First-principles data

Measurements on Cr2O3 (R-3c) find a volume of 9.62 Å³/atom (diffraction). Within hybrid DFT (HSE06), α-Cr$_{2}$O$_{3}$ is found to have a mean atomic volume of 9.6 Å³/atom.
Within DFT (r2SCAN), ThRuGaH$_{2}$ (P6$_{3}$/mmc) is found to have a mean atomic volume of 13.6 Å³/atom.
La$_{6}$Sc$_{4}$Ga$_{3}$Al$_{2}$BO$_{24}$ (I$\bar{4}$) was studied in HSEsol, where its mean atomic volume equals 12.5 Å³/atom.
Within DFT (r2SCAN), LiZr$_{2}$TaC$_{2}$S$_{2}$ (P6$_{3}$mc) (nonmagnetic calculation) is found to have a mean atomic volume of 14.4 Å³/atom.
Ca2MgSi2 (P4/mbm) was studied in DFT (r2SCAN), where its mean atomic volume equals 23.5 Å³/atom.
Within DFT (r2SCAN), LuV$_{21}$Te$_{22}$Se$_{17}$S$_{3}$ (Cm) is found to have a mean atomic volume of 24.3 Å³/atom.
Within r²SCANh, Hf16 Ir1 Nb1 O48 Ti6 (Cmmm, #65) is found to have a mean atomic volume of 11.8 Å³/atom.
Within DFT (r2SCAN), BeAl$_{2}$SnN$_{4}$ (Pmc2$_{1}$) is found to have a mean atomic volume of 10.7 Å³/atom.
GaI (Cmcm) was studied in HSE06+D3, where its mean atomic volume equals 29.4 Å³/atom.
Within DFT (r2SCAN), Ag$_{2}$Te$_{4}$O$_{11}$ (Pmmn) is found to have a mean atomic volume of 14.3 Å³/atom.
K$_{2}$Ti$_{4}$O$_{9}$ (C2/m) was studied in r²SCAN+rVV10, where its mean atomic volume equals 13.1 Å³/atom.
Pt2SbP3 (P21) was studied in r²SCAN+rVV10, where its mean atomic volume equals 17.3 Å³/atom.
K$_{2}$Li$_{4}$Au$_{3}$ (I4/mmm) was studied in DFT (r2SCAN), where its mean atomic volume equals 24.2 Å³/atom.
Within DFT (r2SCAN), NiRu$_{3}$Pt$_{3}$ (Pnma) is found to have a mean atomic volume of 14.0 Å³/atom.
Cs$_{2}$LiAlAs$_{2}$ (P$\bar{4}$m2) was studied in r²SCAN+rVV10, where its mean atomic volume equals 27.7 Å³/atom.
Within DFT (PBEsol), Ta3Ir12Ge2 (C222) is found to have a mean atomic volume of 15.0 Å³/atom.
Ir3ZnGa2 (P-3m1) was studied in revTPSS, where its mean atomic volume equals 13.5 Å³/atom.
Ca2HgGa (Pmc21) was studied in revTPSS, where its mean atomic volume equals 26.6 Å³/atom.
Bi3AlBa3 (Cmce, No. 64) was studied in r²SCAN+rVV10, where its mean atomic volume equals 40.4 Å³/atom.
Within DFT (r2SCAN), Ba6Al2Te3O18 (Immm) is found to have a mean atomic volume of 13.5 Å³/atom.
Within DFT (r2SCAN), ScHfGe (P4/nmm) is found to have a mean atomic volume of 20.5 Å³/atom.
Hf$_{2}$Ti$_{4}$N$_{5}$ (C2/m) was studied in DFT (r2SCAN), where its mean atomic volume equals 11.1 Å³/atom.
TaRh (P4/mmm) was studied in DFT (r2SCAN), where its mean atomic volume equals 15.6 Å³/atom.
FeGa7(BAs4O16)(AsO4)5 (P1) was studied in r²SCAN+U, where its mean atomic volume equals 13.4 Å³/atom.
Within DFT (r2SCAN), full-Heusler Ru$_{2}$VSi is found to have a mean atomic volume of 12.8 Å³/atom.
Within DFT (r2SCAN), Zr$_{6}$SiBr$_{8}$Cl$_{4}$ (P$\bar{1}$) is found to have a mean atomic volume of 27.4 Å³/atom.
CsAgHg$_{2}$Si$_{2}$Te$_{6}$ (P$\bar{1}$) was studied in r²SCAN+rVV10, where its mean atomic volume equals 35.6 Å³/atom.
Within hybrid DFT (HSE06), ZrV$_{2}$O$_{7}$ (Pa$\bar{3}$) is found to have a mean atomic volume of 17.6 Å³/atom.
Within DFT (r2SCAN), Li2 O12 Rb1 Si4 Ta1 (C2, #5) is found to have a mean atomic volume of 12.0 Å³/atom.
ordered In$_{0.25}$Ga$_{0.75}$N (Pmn2$_{1}$) was studied in DFT (r2SCAN), where its mean atomic volume equals 12.3 Å³/atom.
Ti$_{9}$Au$_{2}$Si$_{2}$C$_{6}$ (R$\bar{3}$m) was studied in DFT (r2SCAN), where its mean atomic volume equals 12.5 Å³/atom.
Within r²SCAN+rVV10, Sr3LaO4 (P4/mmm) is found to have a mean atomic volume of 16.9 Å³/atom.